| compound | space group | case | method | remark | result | lab value |
|---|---|---|---|---|---|---|
| NpOs2Si2 (neptunium osmium silicide) | I4/mmm | - | DFT (PBEsol) | - | lattice parameter a 4.109 angstrom; unit-cell parameter c 9.618 angstrom | - |
| Cu2HgSiSe2Te2 | Fmm2 | point defect Ga(Hg), 1 of 4 replaced | r2SCAN meta-GGA | - | calculated occupied-unoccupied gap 0.000 eV | - |
| SrMg6Al2 intermetallic | P4/mmm | point defect K(Sr), 1 of 4 replaced | DFT (PBEsol) | - | mean density of states in a window of roughly ±0.4 eV centred on EF 0.426 states/eV per atom | - |
| BaAl2S2Se2 | Cccm | point defect O(S), 1 of 8 replaced | HSE06 hybrid DFT | - | lattice parameter a 6.021 angstrom; lattice constant b 11.27 angstrom; unit-cell parameter c 11.17 angstrom; average nearest-neighbor distance at the 2-coordinate dopant site 1.768 angstrom; relative change in mean atomic volume -2.039 % | - |
| BaCaSnSb2 (barium calcium tin antimonide) | C2 | - | r2SCAN meta-GGA | - | mean density of states in a window of roughly ±0.4 eV centred on EF 0.371 states/eV per atom | - |
| PdCu4Sb | F-43m | neutral Sb vacancy, 24-atom cell, from the pure elements | SevenNet-0 (machine-learned potential) | - | defect formation enthalpy ΔHf 1.35 eV | - |
| Ti2CuH2 (titanium copper hydride) | I4/mmm | point defect Ni(Cu), 1 of 5 replaced | AM05 | doubtful: it includes the strain energy of another functional's geometry | ΔE_sub -0.39 eV | - |
| Cs2Mg2Zn6As3P3 | C2 | - | DFT-LDA | - | calculated band-gap energy 0.24 eV | - |
| Na3Bi | P-3c1 | (10-11) surface, 10.3 Å film | HSE12s+SOC | doubtful: the gap is so narrow that the bands may be crossed or inverted | calculated direct band gap 0.125 eV | Na3Bi (6-layer polytype, P63/mmc): band gap 0.07 eV (film, 4 layers, 4.5 K, scanning tunnelling spectroscopy) |
| IrNi2Sb6 (iridium nickel antimonide) | P-31m | (11-20)-oriented surface, 13.3 Å thick | r2SCAN meta-GGA | - | surface formation energy 1.08 J/m^2 | - |
| ScBr3 (scandium bromide) | R-3 | - | r2SCAN+D3(BJ) | - | atomic volume 30.2 A^3/atom | - |
| Pd4Cu3Ga2 intermetallic | P-3m1 | (10-10)-oriented surface, 3.6 Å thick | HSE06 hybrid DFT | doubtful: it includes the strain energy of another functional's geometry | surface formation energy 1.50 J/m^2 | - |
| InGaTe2 | - | neutral Ga vacancy in a sheet, 36-atom cell | r2SCAN meta-GGA | - | vertical height h between the lowest and highest atoms 5.345 angstrom; mean outward displacement of first-shell atoms from the defect site -0.539 angstrom; maximum host-atom displacement 1.225 angstrom | - |
| KAu3Sn3 intermetallic | Pmmn | (100)-oriented surface, 11.6 Å thick | r2SCAN meta-GGA | - | mean density of states in a window of roughly ±0.2 eV centred on EF 0.352 states/eV per atom | - |
| PdCu5 intermetallic | Cmmm | - | HSE03 | - | mean density of states in a window of roughly ±0.4 eV centred on EF 0.233 states/eV per atom | - |
| TlAsTe2 | R3m | (11-20) surface, 8.3 Å film | HSE03 | - | calculated direct band gap 1.307 eV | - |